Calculated properties

PBEsol predicts that Ti4C3O in R-3m has a density of states within about 0.4 eV of the Fermi energy of 0.391 states/eV per atom. Experimentally, undoped YTaO4 (C2/c) has a band gap of 5.0 eV (transmittance). HSE06 predicts that an Au dopant on a Ta site in M-YTaO4 in C2/c, No. 15 (1 out of 4) (remark: doubtful) has a calculated width of the largest electronic gap close to EF of 2.964 eV. mBEEF gives Pt8In2P in P4/mmm, No. 123 a density of states within about 0.4 eV of the Fermi energy of 0.439 states/eV per atom. r2SCAN predicts that a N dopant on an O site in KLi3Ta4O12 in Im-3, No. 204 (1 out of 24) (remark: doubtful: it includes the strain energy of another functional's geometry) has a ΔE_sub of 5.34 eV. r2SCAN predicts that In3Ga2Sb5 in I-4m2, No. 119 has an average volume per atom of 32.6 Å3/atom. optB88-vdW gives neutral antisite Ca on the Ag sublattice (site 1 of 3) in SrCa2Ag9 in C2/m, No. 12 (36-atom supercell, elemental reference states) (remark: doubtful: it includes the strain energy of another functional's geometry) an energy of formation of 0.90 eV. PBEsol+DMFT gives Sc2FeRuCo4C2 in I4/mmm, No. 139 a largest screened d-shell local moment in the paramagnetic phase of 0.772 μB, a maximum instantaneous local moment of a d shell of 1.855 μB and a ratio of the quasiparticle effective mass to the band mass of 1.929. PBEsol predicts that GaAl4AsSb4 in R3m, No. 160 has an elastic modulus C44 of 26.30 GPa, a Poisson's ratio (Hill) of 0.276, an empirical Vickers hardness estimate of 4.378 GPa, a longitudinal acoustic velocity (polycrystalline average) of 4.615 km s⁻¹, a S-wave velocity of the polycrystalline material of 2.566 km s⁻¹ and a Debye temperature from elastic constants of 280.6 K. PBEsol+DMFT gives Fe6CoGe in P4/mmm a largest screened d-shell local moment in the paramagnetic phase of 2.300 μB and a maximum instantaneous local moment of a d shell of 2.592 μB. PBEsol gives the AcOCl (100) surface in P4/nmm, No. 129 (film thickness 6.3 Å) an IP of 4.90 eV. PET-MAD-S 1.6+D3(BJ) (machine-learned potential) predicts that an atomically thin sheet of Hf3ZrS2Se6 in Pm, No. 6 (2-layer) has a cleavage energy Ecl of 0.34 J m⁻². MACE-MPA-0+D3(BJ) (machine-learned potential) predicts that LiNbIrAl in F-43m, No. 216 (remark: without LO-TO splitting) has an ω_max(Γ) of 468 cm⁻¹. r2SCAN predicts that a Si dopant on a Bi site (next to 6 Cu) in AuCu5Sn4Bi2 in P3m1, No. 156 (1 out of 6) has a ΔE_sub of 0.32 eV. BEEF-vdW gives a neutral Ti vacancy (next to 6 Si, 2 Ti and 4 W) in W2TiMoSi4 in Pmm2, No. 25 (32-atom supercell, elemental reference states) (remark: doubtful: it includes the strain energy of another functional's geometry) an energy of formation of 2.12 eV. PBEsol gives a vanadium dopant on a Ni site in Ni3Si in Pm-3m, No. 221 (1 out of 24) a ΔE_sub of 0.76 eV. PBEsol gives MgSc2Sn2 in P4/mbm, No. 127 an enthalpy of formation of -0.56 eV/atom.